{"compound": "trigonal K3ClBr2", "space_group": "P-3m1", "system": "external pressure of 0.5 GPa", "method": "PBEsol", "static εr": 5.1}
{"compound": "orthorhombic YInO3", "space_group": "Pnma", "method": "PBEsol", "static εr": 37.3, "expt.": "YInO3 (P63cm): static permittivity 10 (295 K, impedance spectroscopy)"}